Computed values

crystal & space group & case & theory & remark & result & lab value \\
\hline
Br6 Ge2 Sr1 & R3 & - & optB88-vdW & - & ΔE$_f$ -1.10 eV per atom & - \\
Mo3 Na1 Se3 & P6$_3$/m & - & DFT-r2SCAN & - & ΔE$_f$ -0.76 eV per atom & - \\
Cu4 K1 Sb2 & R$\bar{3}$m & - & DFT-r2SCAN & - & mass per unit volume 6.17 g/cm^3; energy above the convex hull of competing phases 6 meV per atom; atomisation energy per atom 3.24 eV per atom; D(E$_F$) 0.24 per eV per atom & - \\
Ca2 Hf1 O6 Pb1 & P2$_1$/c & - & r2SCAN+rVV10 & - & mass per unit volume 7.17 g/cm^3; energy above the convex hull of competing phases 10 meV per atom; atomisation energy per atom 5.99 eV per atom & - \\
Ca1 Ga1 H1 Si1 & P3m1 & - & DFT-PBE & - & net spin moment 0.00 μB per atom & - \\
Br1 Hg1 I1 & Pmc2$_1$ & - & r2SCAN+rVV10 & - & calculated E$_g$ 2.23 eV & Br1 Hg1 I1 (alloy, Cmc21): band gap 2.7 eV (approximate absorption edge from UV-vis diffuse reflectance) \\
Er1 Ga1 Rh1 & Pnma & - & DFT-PBE & - & mean atomic volume 18.8 Å3/atom & - \\
Cl2 S8 V1 W4 & P3m1 & - & r2SCAN+rVV10 & - & ΔE$_f$ -1.02 eV per atom & - \\
Fe1 Mn1 O3 & R3 & - & DFT-r2SCAN & - & ΔE$_f$ -1.86 eV per atom & - \\
Bi2 Cs1 Cu1 S4 & Cmc2$_1$ & gap: HSE06, wavelength: 589, thickness: 500 & r2SCAN+rVV10 & - & calculated Kane energy at the minimum direct band gap 0.27 eV & - \\
Br6 I3 Mo2 Rb3 & Cm & - & r2SCAN+rVV10 & - & largest local moment 2.05 μB; saturation magnetisation μ_0M_s 0.00 T & - \\
Ni1 O5 Rb1 Sm2 & Pnma & - & r2SCAN+U & 4f moments left out; the magnetic order is undecided & net spin moment 0.11 μB per atom & - \\
Au2 La1 Pd3 & P6/mmm & - & DFT-r2SCAN & - & ε$_d$ of occupied Au states -4.73 eV & - \\
Co1 F6 Ni1 & R$\bar{3}$ & element: Li & r2SCAN+U & - & average lithium insertion voltage 6.02 V; gravimetric capacity when filled with Li 112 mAh/g & - \\
Hg2GeS4 & I-4 & - & DFT-r2SCAN & - & r2SCAN electronic dielectric constant 7.24 & - \\
K2 Ni1 P2 & Cmcm & - & r2SCAN+rVV10 & - & mean atomic volume 23.8 Å3/atom & volume 24.76 Å³/atom (diffraction) \\